Simulation summary

- Sb5AlN3As3 in P3m1: r²SCAN volume 21.5 Å³ per atom
- rhombohedral chromium tin sulfide CrSnS2 in R-3m, spins parallel: HISS net magnetic moment 0.75 μB per atom
- tetragonal silver indium tin telluride AgInSnTe4 in I-4: HSE mean electron effective mass 0.13 electron masses
- monoclinic Au4Ag2Cd3 intermetallic in C2/m, -1.6% biaxial strain in the (010) plane: HSE (remark: doubtful: the k-mesh, or the interpolation on it, may be too coarse) volume 18.5 Å³ per atom
- triclinic CaZrSiGeO7 in P1, -2.4% biaxial strain in the (001) plane: GGA-PBEsol energy relative to the unstrained cell 10.45 meV/atom, mean in-plane stress, positive in tension -5.195 GPa
- monoclinic Tl2H4AsPO8 in C2: r²SCAN (remark: doubtful) hole mass (harmonic mean over directions) 2.475 m_e
- hcp copper in P6_3/mmc: GGA-PBEsol (remark: without LO-TO splitting) highest zone-center phonon frequency 261 cm⁻¹
- tetragonal MnFe2Pt2Pd5 intermetallic in P4mm: optB88-vdW density of states within about 0.2 eV of the Fermi level 1.040 states/eV per atom, spin polarisation near the Fermi level -28.03 %, largest spin moment on one atom 3.699 μB
- triclinic C12H12N2Te2 in P-1: rVV10 volume 11.3 Å³ per atom [experiment: volume = 11.63 Å³/atom (93 K, diffraction)]
- tetragonal cadmium tin oxide CdSn3O4 in I4mm: rVV10 mean electron effective mass 0.88 electron masses
- monoclinic niobium cobalt tin antimonide Nb8Co4SnSb3 in Cm, on the lattice of Hf8Co4SnSb3: r²SCAN density of states within about 0.4 eV of the Fermi level 0.598 states/eV per atom, spin polarisation near the Fermi level 1.93 %, largest spin moment on one atom 1.518 μB
- monoclinic zinc antimonate in C2/m, at 20 GPa: HSE calculated band gap 2.72 eV [experiment: ZnSb2O6 (P42/mnm) at ambient pressure: band gap = 3.35 eV (powder, UV-vis diffuse reflectance)]